First-principles data

Task: estimate the DFT-PBEsol result for CsTlCd2Sb2 [P-3m1].
Answer: lowest optical phonon frequency at Γ (imaginary shown as negative) 44.46 cm-1

Task: estimate the PET-MAD-S 1.6 (machine-learned potential) result for SrCd2N2 [P-3m1].
Answer: lowest optical phonon frequency at Γ (imaginary shown as negative) 98.29 cm-1

Q: What does SevenNet-l3i5 (machine-learned potential) give for Y2SbO2 [I4/mmm]?
A: The lowest optical phonon frequency at Γ (imaginary shown as negative) is 62.86 cm-1.

Task: estimate the PET-MAD-S 1.6 (machine-learned potential) result for LiAlS2 [R3m].
Answer: lowest optical phonon frequency at Γ (imaginary shown as negative) 144.4 cm-1

Q: What does PET-OMAD-S (machine-learned potential) give for Ba2Au3Se2Te2 [I4/mmm]?
A: The lowest optical phonon frequency at Γ (imaginary shown as negative) is -47.99 cm-1.

Q: What does BEEF-vdW give for PtTl2F6 [P-3m1]?
A: The lowest optical phonon frequency at Γ (imaginary shown as negative) is 25.58 cm-1.

Q: What does DFT-PBEsol give for rhombohedral BaTiO3 [R3m]?
A: The lowest optical phonon frequency at Γ (imaginary shown as negative) is 164.2 cm-1, the direction-averaged optical dielectric constant is 5.996, the zero-frequency electronic refractive index (directional average) is 2.449 and the signed birefringence (nε − nω) is -0.092.
Experiment gives BaTiO3 (P4mm) a size of the birefringence of 0.097 (single crystal, at 450 nm). Experiment gives BaTiO3 (perovskite) a refractive index of 2.4 (optical). Experiment gives BaTiO3 (tetragonal perovskite, P4mm) an electronic permittivity of 5.3 (single crystal, ellipsometry).

Task: estimate the AM05 result for InBr [Cmcm] (-4.5% biaxial strain in the (010) plane).
Answer: lowest optical phonon frequency at Γ (imaginary shown as negative) 27.41 cm-1

Task: estimate the DFT-PBEsol result for RaBi2O6 [P-31m].
Answer: lowest optical phonon frequency at Γ (imaginary shown as negative) 70.07 cm-1

Q: What does DFT-PBEsol give for Mn2Ni3Ge [P63/mmc]?
A: The lowest optical phonon frequency at Γ (imaginary shown as negative) is 59.85 cm-1.

Task: estimate the SevenNet-l3i5 (machine-learned potential) result for Ti4Mn3Pd [P4/mmm].
Answer: lowest optical phonon frequency at Γ (imaginary shown as negative) 105.1 cm-1

Task: estimate the MACE-MPA-0 (machine-learned potential) result for SrCuMnGe2 [I-4m2].
Answer: lowest optical phonon frequency at Γ (imaginary shown as negative) 79.56 cm-1

Q: What does DFT-HSE06 give for Sb2CuCS2 [P3m1]?
A: The lowest optical phonon frequency at Γ (imaginary shown as negative) is -43.52 cm-1.

Q: What does rVV10 give for oxammite (C2H10N2O5) (under an applied pressure of 4 GPa)?
A: The lowest optical phonon frequency at Γ (imaginary shown as negative) is 70.53 cm-1.

Q: What does DFT-PBEsol give for B6P [R-3m]?
A: The lowest optical phonon frequency at Γ (imaginary shown as negative) is 324.2 cm-1, the direction-averaged optical dielectric constant is 7.626, the zero-frequency electronic refractive index (directional average) is 2.762 and the signed birefringence (nε − nω) is 0.001.
When it is measured, the refractive index is 2.8 (at 589 nm, in the basal plane, 300 K).

Q: What does PET-OMat-S (machine-learned potential) give for Pt4CuZn3 [I4/mmm]?
A: The lowest optical phonon frequency at Γ (imaginary shown as negative) is 73.58 cm-1.